Computed values

Calculations on MnInAlSe₄ in I4̄, no. 82 with r2SCAN+rVV10 yield a shear modulus G of 17.5 GPa, a Young's modulus of 45.4 GPa, a negative ratio of transverse to axial strain of 0.29, a crystallographic density Dx of 4.60 g cm⁻³, a bulk modulus of 36.5 GPa and a universal anisotropy of 1.3.
With DFT-r2SCAN, we obtain for Ti₂NiRh₂CuAl₂ in P4̄m2, no. 115 a shear modulus G of 68.4 GPa, a Young's modulus of 183 GPa, a negative ratio of transverse to axial strain of 0.34, a crystallographic density Dx of 7.28 g cm⁻³, a bulk modulus of 185 GPa and a universal anisotropy of 1.7.
With DFT-r2SCAN, we obtain for Ru₂Al in Cmcm, no. 63 a shear modulus G of 141 GPa, a Young's modulus of 358 GPa, a negative ratio of transverse to axial strain of 0.27, a crystallographic density Dx of 9.47 g cm⁻³, a bulk modulus of 255 GPa and a universal anisotropy of 0.34.
Calculations on YbPd₂Si₂ in I4/mmm, no. 139 with DFT-r2SCAN yield a shear modulus G of 48.0 GPa, a Young's modulus of 128 GPa, a negative ratio of transverse to axial strain of 0.33, a crystallographic density Dx of 8.65 g cm⁻³, a bulk modulus of 123 GPa and a universal anisotropy of 0.46.
Calculations on CsSb₂F₇ in C2/c, no. 15 with DFT-r2SCAN yield a shear modulus G of 9.6 GPa, a Young's modulus of 24.5 GPa, a negative ratio of transverse to axial strain of 0.27, a crystallographic density Dx of 4.62 g cm⁻³, a bulk modulus of 17.0 GPa and a universal anisotropy of 0.38.
Calculations on Ba₂RhAuGa in P4/nmm, no. 129 with DFT-r2SCAN yield a shear modulus G of 15.8 GPa, a Young's modulus of 40.4 GPa, a negative ratio of transverse to axial strain of 0.28, a crystallographic density Dx of 6.84 g cm⁻³, a bulk modulus of 25.1 GPa and a universal anisotropy of 2.3.
With DFT-r2SCAN, we obtain for LaCu₄Si₃ in P4/mmm, no. 123 a shear modulus G of 59.2 GPa, a Young's modulus of 152 GPa, a negative ratio of transverse to axial strain of 0.28, a crystallographic density Dx of 6.28 g cm⁻³, a bulk modulus of 117 GPa and a universal anisotropy of 0.10.
Calculations on Mg2Pd3Ga2 in C2/m with DFT-r2SCAN yield a shear modulus G of 24.5 GPa, a Young's modulus of 68.1 GPa, a negative ratio of transverse to axial strain of 0.39, a crystallographic density Dx of 7.34 g cm⁻³, a bulk modulus of 104 GPa and a universal anisotropy of 6.5.
Calculations on NiIr₃Si₂ in P4̄m2, no. 115 with DFT-r2SCAN yield a shear modulus G of 80.0 GPa, a Young's modulus of 217 GPa, a negative ratio of transverse to axial strain of 0.35, a crystallographic density Dx of 13.5 g cm⁻³, a bulk modulus of 249 GPa and a universal anisotropy of 1.2.
With DFT-r2SCAN, we obtain for Ti₃Al in P6₃/mmc, no. 194 a shear modulus G of 65.3 GPa, a Young's modulus of 166 GPa, a negative ratio of transverse to axial strain of 0.27, a crystallographic density Dx of 4.28 g cm⁻³, a bulk modulus of 121 GPa and a universal anisotropy of 0.16. In experiments on Ti3Al (P63/mmc), the shear modulus is 59 GPa, the Young's modulus is 140 GPa (DO_19, 298 K), the Poisson's ratio is 0.31 (polycrystal, 298 K), the density is 4.2 g/cm³ and the bulk modulus is 113 GPa.
Calculations on CrNbSe₄ in P2/m, no. 10 with r2SCAN+rVV10 yield a shear modulus G of 19.0 GPa, a Young's modulus of 48.2 GPa, a negative ratio of transverse to axial strain of 0.27, a crystallographic density Dx of 5.71 g cm⁻³, a bulk modulus of 30.9 GPa and a universal anisotropy of 4.7.
With r2SCAN+rVV10, we obtain for Na₂CaP₂S₆·8H₂O in C2/c, no. 15 a shear modulus G of 11.7 GPa, a Young's modulus of 30.9 GPa, a negative ratio of transverse to axial strain of 0.32, a crystallographic density Dx of 1.90 g cm⁻³, a bulk modulus of 28.6 GPa and a universal anisotropy of 1.9.